[LDA] H2CdO2 (space group P-3m1), -1% uniaxial strain along [0001] (remark: without LO-TO splitting): highest phonon wavenumber at q = 0 (without LO–TO splitting) = 3543 cm-1 [lab value: unstrained H2CdO2 (P-3m1): highest zone-centre phonon = 3607 cm⁻¹ (powder, infrared absorption)]